ZrRhGa (P-62m): theory against experiment

### Lattice constant c
| source | value | notes |
|---|---|---|
| r2SCAN | 3.33 Å | calculated |
| expt. | 3.367 Å | X-ray diffraction |

### Lattice constant a
| source | value | notes |
|---|---|---|
| r2SCAN | 7.255 Å | calculated |
| expt. | 7.214 Å | X-ray diffraction |